Calculated properties

Within r2SCAN, tetragonal Al2RhRu2Ta [P4mm] is found to have a lattice constant a of 3.024 Å and a lattice constant c of 18.56 Å. Within r2SCAN, the Hf_Sc defect in tetragonal NbSc2Si2 [P4/mbm] (on 1 of 12 sublattice sites) is found to have a lattice constant a of 6.887 Å, a lattice constant c of 3.770 Å, a mean distance from the doped site to its 6 nearest neighbours of 2.780 Å and a change in volume per atom of -0.378 %. Bi substituting for Si (4-fold site) in SnSi3CGe3 [Amm2] (1 in 12) was studied in PBEsol, where its lattice constant a equals 3.753 Å, its lattice constant b equals 8.160 Å, its lattice constant c equals 10.04 Å, its mean distance from the doped site to its 2 nearest neighbours equals 2.718 Å and its change in volume per atom equals 4.535 %. Within r2SCAN, the Nb_Zn defect in chalcopyrite zinc silicon arsenide (Nb doping level: 10%) is found to have a lattice constant a of 5.632 Å, a lattice constant c of 10.94 Å, a mean distance from the doped site to its 4 nearest neighbours of 2.515 Å and a change in volume per atom of 1.049 %. Se substituting for I (site 1 of 2) in S4O15I2 [P1] (25% Se) was studied in r2SCAN+D3(BJ), where its lattice constant a equals 5.364 Å, its lattice constant b equals 6.665 Å, its lattice constant c equals 8.959 Å, its mean distance from the doped site to its 4 nearest neighbours equals 2.107 Å and its change in volume per atom equals -1.290 %. Within r2SCAN, the Bi_V defect in tetragonal lanthanum vanadate (on 1 of 6 sublattice sites) is found to have a lattice constant a of 7.507 Å, a lattice constant c of 6.652 Å, a mean distance from the doped site to its 4 nearest neighbours of 1.977 Å and a change in volume per atom of 2.800 %. trigonal CuNi2Ru2 [P-3m1] was studied in PBEsol, where its lattice constant a equals 2.619 Å, its lattice constant c equals 10.11 Å, its density equals 10.60 g/cm³, its mean distance to the nearest neighbour equals 2.509 Å and its mean distance from Ru to its 12 nearest neighbours equals 2.585 Å. Within PBEsol, orthorhombic BaCaO6Sn2 [Pmn21] is found to have a lattice constant a of 8.060 Å, a lattice constant b of 5.783 Å and a lattice constant c of 5.708 Å. rhombohedral Ge11Si [R3] was studied in r2SCAN, where its lattice constant a equals 6.892 Å and its lattice constant c equals 19.73 Å. trigonal Cd2HgSSe2 [P3m1] was studied in HSE06, where its lattice constant a equals 4.291 Å, its lattice constant c equals 10.52 Å, its density equals 6.093 g/cm³, its mean distance to the nearest neighbour equals 2.610 Å and its shortest distance between two atoms equals 2.564 Å. Within r2SCAN, trigonal As2YbZn2 [P-3m1] is found to have a lattice constant a of 4.155 Å, a lattice constant c of 6.815 Å, a density of 7.394 g/cm³, a mean distance to the nearest neighbour of 2.602 Å and a shortest distance between two atoms of 2.512 Å. In experiments on it, a = 4.16 Å (powder, Guinier X-ray diffraction). The Ge_Sb defect (site 2 of 4) in monoclinic Al2Ga5P3Sb4 [Cm] (on 1 of 12 sublattice sites) was studied in r2SCAN, where its lattice constant a equals 7.121 Å, its lattice constant b equals 4.113 Å, its lattice constant c equals 23.81 Å, its mean distance from the doped site to its 4 nearest neighbours equals 2.421 Å and its change in volume per atom equals -1.429 %.